Calculated properties

[PBEsol] In2Y4O [P21/m, #11]: density of electronic states g(E) within roughly 0.4 eV on either side of the Fermi level = 0.707 states/eV per atom
[LDA] ordered Hf0.2Ti0.8N [I4/mmm, #139], Bi-for-Hf substitution, 1 in 5: density of electronic states g(E) within roughly 0.4 eV on either side of the Fermi level = 0.431 states/eV per atom
[vdW-DF-cx] ScNiSn [F-43m], (110) surface, 4.3 Å film (remark: doubtful: it includes the strain energy of another functional's geometry): surface energy γ = 1.5 J m-2
[LDA] Mn2Y3Ge7 [Cmmm, #65], Si-for-Ge substitution (site 2 of 4), 14.3% Si: density of electronic states g(E) within roughly 0.4 eV on either side of the Fermi level = 0.587 states/eV per atom
[r2SCAN] AlZn4Ca2Ge3 [P-4m2, #115], neutral Ge-on-Al antisite, 40-atom cell: density of electronic states g(E) within roughly 0.4 eV on either side of the Fermi level = 0.170 states/eV per atom
[HSE06] PaCs2F7 [C2/c, #15], (001)-oriented surface, 3.5 Å film: conduction band minimum below the vacuum level = 2.2 eV
[HISS] GaAgOS [P21/c, #14]: calculated bandgap = 2.4 eV
[PBEsol] Zr2MnIr2NiAl2 [P-4m2], neutral Ir vacancy (site 1 of 2), 32-atom cell: density of electronic states g(E) within roughly 0.4 eV on either side of the Fermi level = 0.692 states/eV per atom, spin polarization P close to the Fermi level = -23.66 %, cell spin magnetic moment = 1.827 μ_B, maximum spin magnetic moment on a single atom = 0.530 μ_B
[r2SCAN] Ag2TcBr6 [R-3], sheet, 1 layer (remark: doubtful: it includes the strain energy of another functional's geometry): enthalpy of formation = -0.5 eV/atom
[HSE06] InCoTi2 [C2/m, #12], (100)-oriented surface, 6.2 Å film: electron work function = 3.1 eV
[MS-B86bl] L12 Al3Yb, (111)-oriented surface, 9.7 Å film (remark: doubtful: it includes the strain energy of another functional's geometry): surface energy γ = 1.1 J m-2
[LDA] NiMgSi3 [C2/m, #12], Cu-for-Ni substitution, 1 in 10 (remark: doubtful: it includes the strain energy of another functional's geometry): ΔE_sub = 1.4 eV
[HSE06+D3] TiS2 [P63mc, #186], two-dimensional structure, 1 layer: conduction band minimum below the vacuum level = 5.5 eV
[r2SCAN+D3(BJ)] ScHfTe4 [P2/m]: V/N = 30 Å³/atom
[MACE-MPA-0 (machine-learned potential)] Ni5Co3 [Pmm2, #25], neutral Co vacancy (site 1 of 3), 32-atom cell, Co-rich: formation energy E_f = 1.6 eV
[r2SCAN] AlFe2B2 MAB phase: density of electronic states g(E) within roughly 0.4 eV on either side of the Fermi level = 0.217 states/eV per atom, spin polarization P close to the Fermi level = 10.93 %, maximum spin magnetic moment on a single atom = 1.570 μ_B; vs measured: ordered moment = 1 μB (orthorhombic AlFe2B2 type, powder, for Fe, magnetometry)
[N12] TaCrCa2O6 [C2/m, #12], Pb-for-Cr substitution, 1 in 4 (remark: not the ground state; doubtful: it includes the strain energy of another functional's geometry): ΔE_sub = 4.9 eV
[r2SCAN+rVV10] Al4Ni4CoTi [Cm, #8], (010)-oriented surface, 8.1 Å film: density of electronic states g(E) within roughly 0.2 eV on either side of the Fermi level = 0.586 states/eV per atom
[WC] Rh9Sc2La [C2/m, #12], (100)-oriented surface, 12.6 Å film: electron work function = 4.2 eV
[SG4] Cu2GeS3 [Imm2, #44], (010)-oriented surface, 11.0 Å film (remark: doubtful: it includes the strain energy of another functional's geometry): surface energy γ = 0.3 J m-2
[HSEsol] Hg4CdSe3Te2 [Imm2, #44], (100)-oriented surface, 8.9 Å film: ionization potential = 5.7 eV
[PET-OMat-S (machine-learned potential)] Pd4PtFe5 [P4/mmm, #123]: softest optical mode frequency at q = 0 (negative if unstable) = 48.34 cm^-1
[HISS] half-Heusler PdMgSb [F-43m, #216], (110)-oriented surface, 6.6 Å film: calculated bandgap = 0.0 eV
[HSE06] La2MgCa [P4/mmm, #123], (110)-oriented surface, 11.3 Å film: calculated bandgap = 0.0 eV